Computed values

Crystal, Symmetry, System, Functional, Remark, Result, experimental value
Rb4HfTe4, I-42m, -, HSE, -, calculated density 3.136 g/cm^3; mean NN distance 3.101 Å; lattice parameter a 8.598 Å; avg. 1NN shell distance (Te site) 2.738 Å, -
Al4B3Sb3As4, "R3m, No. 160", -, PET-MAD-S 1.6 (machine-learned potential), without LO-TO splitting, maximum zone-center phonon frequency (no LO-TO splitting) 611 1/cm, -
SnMn2Ge, "I4mm, No. 107", +3% biaxial strain in the (001) plane, MACE-MPA-0 (machine-learned potential), -, energy difference ΔE with respect to the unstrained lattice 4.394 meV per atom; average in-plane stress (tensile positive) 1.377 GPa, -
GaFe6Ge, "P-6m2, No. 187", -1% biaxial strain in the (0001) plane, GGA-PBEsol, -, density of states within about 0.2 eV of the Fermi energy 0.709 states/eV per atom; near-EF spin polarization -8.24 %; maximum spin magnetic moment on a single atom 2.095 μ_B; energy difference ΔE with respect to the unstrained lattice 3.084 meV per atom; average in-plane stress (tensile positive) -4.052 GPa, -
BiNaCs2, "P63/mmc, No. 194", -, BEEF-vdW, -, heat of formation -0.4 eV per atom, -
C20H24N4O10, "P-1, No. 2", at 1.5 GPa, PET-MAD-S 1.6+D3(BJ) (machine-learned potential), -, volume 8 Å3/atom, "C20H24N4O10 (P-1) at ambient pressure: volume = 9.40 Å³/atom (90 K, diffraction)"
chalcopyrite CuBSe2, -, +0.5% biaxial strain in the (100) plane, HSE, -, unit cell dimension c 9.626 Å; calculated density 5.659 g/cm^3; mean NN distance 2.163 Å; smallest first-neighbour distance of boron 2.080 Å; d_max from B to its first coordination shell 2.083 Å; perpendicular strain ε⊥ along the (100) normal -0.483 %, -
B11 AuTi, "P4/nmm, No. 129", -, SCAN, -, volume 16 Å3/atom, AuTi (Pm-3m): volume = 17.23 Å³/atom (diffraction)